DFT results

Within rev-vdW-DF2, GeSnS2Te2 [P-3m1, #164] is found to have a volume per atom of 25.5 Å³/atom. PuIn3 [Pm-3m, #221] was studied in DFT (PBEsol) (remark: not the ground state), where its volume per atom equals 24.0 Å³/atom. Sc3P2Bi [P63/mmc] (-4.5% uniaxial strain along [0001]) was studied in PET-OMat-S (machine-learned potential), where its volume per atom equals 20.8 Å³/atom. Within PET-OMAD-S (machine-learned potential), V4TiC5 [R-3m, #166] ((0001)-plane biaxial strain: +2%) is found to have a volume per atom of 9.1 Å³/atom. HfZrNi8As4 [Cmmm] (-1% biaxial strain in the (100) plane) was studied in DFT (r2SCAN), where its volume per atom equals 13.0 Å³/atom. Within PET-OMat-S (machine-learned potential), Na2LiCa6N3Te3 [C2/m, #12] is found to have a volume per atom of 21.9 Å³/atom. Within SCAN+rVV10, Hf3In2 [R-3m] (at 2 GPa) is found to have a volume per atom of 20.7 Å³/atom. Within SevenNet-0 (machine-learned potential), uranium diantimonide [P4/nmm, #129] is found to have a volume per atom of 26.9 Å³/atom. Experimentally, it has a volume of 26.59 Å³/atom (diffraction). Within PET-OMat-S (machine-learned potential), gallium(III) selenide [P61, #169] ((10-10)-plane biaxial strain: +1%) is found to have a volume per atom of 26.8 Å³/atom. Measurements on unstrained Ga2Se3 (Cc) find a volume of 24.56 Å³/atom (diffraction). AlB2-type chromium diboride ((0001)-plane biaxial strain: +2%) was studied in DFT (PBEsol), where its volume per atom equals 7.4 Å³/atom. When unstrained CrB2 (P6/mmm) is measured, the volume is 7.82 Å³/atom (diffraction). Within DFT (PBEsol), Nb2W3Pt [Cmmm, #65] is found to have a volume per atom of 16.1 Å³/atom. Within MACE-MPA-0 (machine-learned potential), Ce2TiO6 [P-3m1] is found to have a volume per atom of 12.2 Å³/atom. Within DFT (PBEsol), SrMoF6 [R-3m] is found to have a volume per atom of 13.5 Å³/atom. Within DFT (r2SCAN), Li2InBS4 [I-4, #82] is found to have a volume per atom of 18.8 Å³/atom. Within DFT (PBEsol), plutonium(III) oxysulfide [P-3m1, #164] (+0.8% uniaxial strain parallel to [0001]) is found to have a volume per atom of 16.5 Å³/atom. When unstrained Pu2O2S (P-3m1) is measured, the volume is 18.13 Å³/atom (diffraction). Within r²SCAN+D3(BJ), C2CuN2Se2 [C2/m, #12] is found to have a volume per atom of 17.7 Å³/atom.